With G₀W₀@r2SCAN, we obtain for ZrSeS (space group P3m1, No. 156) (structure from r2SCAN with the rVV10 vdW correction) a calculated smallest direct gap of 2.26 eV. With HSE06+D3, we obtain for La3LuSe6 (space group Pnnm) a calculated smallest direct gap of 0.84 eV. In experiments on La3LuSe6 (Pnnm), the band gap is 1.26 eV (powder, diffuse reflectance). With LC-ωPBE, we obtain for ThOSe (space group P4/nmm, No. 129) (single point on the r2SCAN geometry) a calculated smallest direct gap of 6.10 eV. Experiment gives it a band gap of 1.65 eV (single crystal, single-crystal optical absorption). Calculations on Zn3P2S8 (space group P-4n2, No. 118) with r2SCAN0 yield a calculated smallest direct gap of 4.47 eV. As measured, it has a band gap of 3.12 eV (optical). Calculations on rock-salt BaSe (space group Fm-3m, No. 225) with r2SCAN meta-GGA yield a calculated smallest direct gap of 2.56 eV. Experiment gives it a smallest direct gap of 3.66 eV (NaCl structure, 2 K, at X). Calculations on γ-InSe with HSE06 hybrid DFT yield a calculated smallest direct gap of 1.55 eV. Experiment gives InSe (R3m) a smallest direct gap of 1.35 eV (rhombohedral). With vdW-DF3-opt2, we obtain for CsErZnTe3 (space group Cmcm, No. 63) (remark: 4f levels left out) a calculated smallest direct gap of 1.26 eV. Measurements on it find a band gap of 2.12 eV (orthorhombic, approximate). Calculations on Hg3Se2Br2 (space group C2/m) (on the r2SCAN+rVV10 structure) with G₀W₀@r2SCAN, plus r2SCAN's shift by spin-orbit coupling yield a calculated smallest direct gap of 2.78 eV. Experimentally, Hg3Se2Br2 (C2/m) has a band gap of 2.22 eV (direct).